First-principles data

tetragonal CoCl2 (space group I-42d, #122) by DFT-PBE (remark: not the ground state) -> calculated VBM–CBM gap 0.34 eV; vs expt.: CoCl2 (R-3m): optical gap 3.35 eV (single crystal, charge-transfer absorption edge)